Formula	Symmetry	System	Functional	Remark	Result	expt.
Cl1 Sb1 Se1	P3m1	-	r2SCAN+D3(BJ)	-	lattice constant a 3.979 Å; lattice constant c 6.142 Å; density 4.656 g/cm³; mean distance to the nearest neighbour 2.805 Å; mean spacing of the layers 6.142 Å	-
Pb4 Se2 Sn1 Te3	C2/m	-	HSE06	doubtful	hole mass (harmonic mean over directions) 0.110 m_e	-
phi-AgIn2	I4/mcm	As substituting for In, 1 in 16	MS0	doubtful: it includes the strain energy of another functional's geometry	substitution energy 0.37 eV	-
pyrite iridium oxide	-	point defect F_{O}, substitution level 1/16	r2SCAN	-	lattice constant a 4.897 Å; mean distance from the doped site to its 3 nearest neighbours 2.079 Å; change in volume per atom 1.013 %	-
CsKIn2F6	R3	-	SevenNet-l3i5 (machine-learned potential)	-	bulk modulus 29 GPa	-
intermetallic IrCuAl2	Cmme	point defect Ga_{Al} (14-fold site), substitution level 1/24	SOGGA11	doubtful: it includes the strain energy of another functional's geometry	substitution energy 0.81 eV	-
Ti5AuIn4	P4/mmm	neutral In-on-Ti antisite (site 2 of 3), 40-atom cell, from the pure elements	r2SCAN	-	formation energy 0.90 eV	-
C2 Mn1 O6	R-3	-	rVV10	-	volume 10.4 Å³/atom	C2 Mn1 O6 (C2/c): volume 14.68 Å³/atom (diffraction)
yttrium gallium selenide (YGaSe2)	R-3m	point defect Se_{Ga} (q = 0), 28 atoms/cell	r2SCAN	-	mean outward shift of the defect site's first shell of neighbours 0.052 Å; largest shift of a host atom 0.058 Å	-
triiron aluminide	Cmcm	-	PBEsol	-	magnetic moment 1.59 μB/atom	Fe3Al (Fm-3m): saturation moment per atom 1.3 μB
Al1 B3 P4	R3m	point defect V_{B} (q = 0) (site 2 of 3), 32-atom host supercell, chemical potentials taken from the elemental phases	PBEsol	-	formation energy 3.16 eV	-
Ge2 S1 Se3 Y6	P-1	-	vdW-DF-C09	-	density of states within about 0.4 eV of the Fermi level 0.293 states/eV per atom	-